First-principles data

With LAK, we obtain for VSc2PO8 [I-4m2] a theoretical bandgap of 3.13 eV. Experimentally, ScV0.5P0.5O4 (alloy, I41/amd) has a band gap of 3.46 eV (295 K, diffuse reflectance).

With TM, we obtain for Co7Sn [Fm-3m] (+2.4% uniaxial strain along [110]) a magnetic moment per atom of 1.33 μ_B/atom.

With PET-OMat-S (machine-learned potential), we obtain for Sn2Si4GeC [Pm] a V/N of 21.3 Å³ per atom.

Calculations on PbSnLa4Ge4 [P4/m] with GGA-PBEsol yield a ΔHf of -0.82 eV/atom.

Calculations on CoZrHfSi2 [I-4m2] with BEEF-vdW yield a magnetic moment per atom of 0.24 μ_B/atom.

With mBJ, we obtain for Sr2Cs2PAs [P4mm] (under biaxial strain of -0.75% in the (001) plane) a theoretical bandgap of 2.29 eV.

With GGA-PBEsol, we obtain for AuV [P4/mmm] (remark: not the ground state; doubtful) a V/N of 15.1 Å³ per atom.

Calculations on Ni2Se3S [C2/m] (+1.5% biaxial strain in the (010) plane, other dimensions held) with r2SCAN+D3(BJ) yield a theoretical bandgap of 0.00 eV.

With r²SCAN, we obtain for Al2Ni8P [Immm] (uniaxially strained by +1.2% along [100]) a unit-cell edge length a of 4.048 Å, a b lattice parameter of 5.069 Å, a lattice parameter c of 12.07 Å, a theoretical density of 7.432 g/cm³, a nearest-neighbor distance averaged over all atoms of 2.290 Å and a shortest bond length from P to its first coordination sphere of 2.119 Å.

Calculations on Ru2DySi2 [I4/mmm] with r²SCAN yield a V/N of 16.6 Å³ per atom. Experiment gives Ru2DySi2 (I4/mmm) a volume of 16.04 Å³/atom (diffraction).

Calculations on In2AlN2P [Imm2] with MS-PBEl yield a ΔHf of -0.22 eV/atom.

Calculations on Pd2Co3Ge3 [P3m1] with HSE12s yield a theoretical bandgap of 0.00 eV.